DFT results

Q: What does PBE give for MoCoSi in F-43m (-2% biaxial strain in the (001) plane)?
A: The calculated band gap is 0.00 eV.

Q: What does PBE+D3(BJ) give for ordered AgIn0.5Ga0.5S2 in #82 (-0.8% uniaxial strain along [001])?
A: The V/N is 22.8 Å³/atom.

Task: estimate the r2SCAN result for an isolated sheet of Hf2ZrS2Se4 (+0.75% uniaxial strain in its plane, at right angles to a shortest lattice vector).
Answer: harmonic average of the effective mass of holes over crystal directions 0.230 m₀, strain energy 0.526 meV atom⁻¹ and uniaxial membrane stress (negative in compression) 0.546 N/m

Q: What does r2SCAN give for wurtzite gallium nitride in #186 (at 12 GPa)?
A: The calculated band gap is 2.94 eV.
In the lab, GaN (P63mc) at ambient pressure shows a band gap of 3.4 eV (bulk).

Q: What does r2SCAN give for Co3Ir in #25?
A: The density of states N(E) averaged over approximately EF ± 0.2 eV is 0.814 states/eV per atom, the spin polarization P close to the Fermi level is -43.28 % and the largest atomic spin magnetic moment is 2.070 μB.

Q: What does LDA give for GePb3 in #115 (remark: doubtful: it includes the strain energy of another functional's geometry)?
A: The formation energy from the elements is 0.34 eV/atom.

Q: What does MACE-MPA-0+D3(BJ) (machine-learned potential) give for ordered MoS0.5SeTe0.5 in #156 (+1.6% biaxial strain in the (0001) plane)?
A: The min. optical phonon freq. at Γ (imag. as negative) is 15.31 cm^-1.

Task: estimate the PBE result for ordered W0.8Mo0.2 in #87.
Answer: V/N 16.1 Å³/atom

Q: What does PBE give for a sheet of Al6Te3SeS2 (remark: doubtful)?
A: The E_vac − E_VBM is 5.43 eV.

Task: estimate the HSE06 result for InB7N8 in Cmm2 (at 8 GPa).
Answer: calculated Eg (direct) 3.920 eV

Task: estimate the PBE result for Pb6S3SeTe2 in #12 (-0.5% biaxial strain in the (100) plane) (remark: doubtful).
Answer: harmonic average of the effective mass of holes over crystal directions 0.137 m₀

Q: What does LDA give for ZrIr4Zn in #216?
A: The lattice parameter a is 7.248 Å, the ρ is 16.14 g/cc, the mean nearest-neighbor separation is 2.703 Å, the distance from zinc to the closest atom in its first coordination shell is 3.004 Å and the maximum first-shell bond length around zinc is 3.138 Å.

Task: estimate the GW (G0W0@PBE) result for boron nitride in #187 (+1% biaxial strain in the (0001) plane).
Answer: calculated Eg (direct) 6.014 eV
When BN (hexagonal (h-BN), P63/mmc) is measured, the smallest direct gap is 6.45 eV (film, doped, 300 K, photocurrent excitation spectroscopy).

Q: What does PBE give for ordered Ga0.6Al0.4P in #119 (on the lattice of Ga3Al2As5)?
A: The mean nearest-neighbor separation is 2.485 Å and the average distance from the P site to its 4 nearest neighbors is 2.487 Å.

Task: estimate the rev-vdW-DF2 result for H12CuSnN2O6 in #2.
Answer: largest atomic spin magnetic moment 0.576 μB

Task: estimate the PBE result for MnCo2Ni in P4mm.
Answer: ωp ∥ c 3.681 eV, ρ × λ (directional average) 7.305 10⁻¹⁶ Ω m², resistivity–mean free path product in the basal plane 6.183 10⁻¹⁶ Ω m² and ρλ along the c-axis 11.46 10⁻¹⁶ Ω m²

Task: estimate the MACE-MPA-0 (machine-learned potential) result for ordered HfSn0.25Ge0.25Si0.5O4 in #115 (+1.6% uniaxial strain along [001]).
Answer: strain energy 2.861 meV atom⁻¹ and uniaxial stress (tension positive) 4.661 GPa

Q: What does PET-OMat-S (machine-learned potential) give for PdPtTe2 in #164?
A: The min. optical phonon freq. at Γ (imag. as negative) is 51.03 cm^-1.

Q: What does PBE give for MgLa2TiO6 in #14?
A: The calculated band gap is 3.30 eV.

Q: What does PBEsol give for ordered Mg0.75Zn0.25O in #123?
A: The Hill shear modulus is 109.3 GPa, the Young's modulus (Voigt–Reuss–Hill average) is 268.4 GPa and the ΔE relative to R-3m is -2.51 meV atom⁻¹.

Q: What does LDA give for BSb in P63/mmc?
A: The V/N is 22.2 Å³/atom.

Task: estimate the r2SCAN result for TaC in F-43m.
Answer: density of states N(E) averaged over approximately EF ± 0.2 eV 0.359 states/eV per atom and Fermi-surface average of vF 6.973 10⁵ m/s

Q: What does PET-OMat-S (machine-learned potential) give for silver phosphate in #15 (+2% biaxial strain in the (010) plane)?
A: The V/N is 14.7 Å³/atom.
When unstrained Ag3PO4 (P-43n) is measured, the volume is 13.68 Å³/atom (diffraction).

Task: estimate the PET-OMat-S (machine-learned potential) result for barium selenide in #225 (on the lattice of BaTe).
Answer: incompressibility 14 GPa
Measurements on unstrained BaSe (rock-salt, Fm-3m) find a bulk modulus of 36 GPa.

Task: estimate the PBEsol result for ordered ZnS0.5Se0.5 in #156 (+1% biaxial strain in the (0001) plane).
Answer: harmonic average of the effective mass of holes over crystal directions 0.332 m₀, strain energy 1.259 meV atom⁻¹ and mean in-plane normal stress in the tension-positive convention 1.391 GPa

Task: estimate the HSE06 result for BiAlS3 in R3c (at 1.5 GPa).
Answer: calculated Eg (direct) 2.533 eV

Q: What does LAK give for ZrSnSe4 in #164 (-2% biaxial strain in the (0001) plane)?
A: The calculated Eg (direct) is 1.383 eV.

Q: What does PBEsol give for ordered Sn0.5Si0.5O2 in #65 (+2% biaxial strain in the (001) plane)?
A: The harmonic average of the effective mass of holes over crystal directions is 1.386 m₀, the strain energy is 9.022 meV atom⁻¹ and the mean in-plane normal stress in the tension-positive convention is 7.443 GPa.

Q: What does r2SCAN give for ordered Hf0.25Zr0.5Ti0.25O2 in #10 (+2% biaxial strain in the (001) plane)?
A: The maximum first-shell bond length around hafnium is 2.097 Å and the εzz (z normal to the (001) plane) is -2.470 %.

Task: estimate the MACE-MPA-0 (machine-learned potential) result for willemite-II silicon nitride.
Answer: incompressibility 259 GPa
Experiment gives Si3N4 (β, P63/m) a bulk modulus of 236 GPa.

Q: What does r2SCAN give for W2Si3C5 in #119 (-3% biaxial strain in the (001) plane) (remark: doubtful: the average over energy may be far from the value at the Fermi level itself, and can even change the other way)?
A: The density of states N(E) averaged over approximately EF ± 0.2 eV is 0.380 states/eV per atom.

Task: estimate the rVV10 result for tungsten diselenide in #62.
Answer: V/N 22.0 Å³/atom
Experimentally, WSe2 (P63/mmc) has a volume of 20.15 Å³/atom (diffraction).